Calculated properties

Formula; Symmetry; Theory; Remark; Average volume per atom [A^3/atom]; lab value
Cs3AuO; No. 194; SevenNet-l3i5+D3(BJ) (machine-learned potential); -; 36; volume = 37.49 Å³/atom (diffraction)
Sc3HfCu2; No. 123; r2SCAN meta-GGA; -; 19; -
ordered Li3As0.5P0.5; No. 38; r2SCAN meta-GGA; -; 15; -
CaLa2ThN4; No. 139; HSE06 hybrid DFT; -; 18; -
Mg2Sn2GeO8; No. 12; MACE-MPA-0 (machine-learned potential); -; 12; -
LiAg3Lu4Te8; No. 164; DFT (PBEsol); -; 26; -
Sb2InSe4Cl; No. 2; DFT (PBEsol); doubtful; 26; -
Nb4Mn4Ni4Al3Ga; No. 215; DFT-LDA; -; 13; -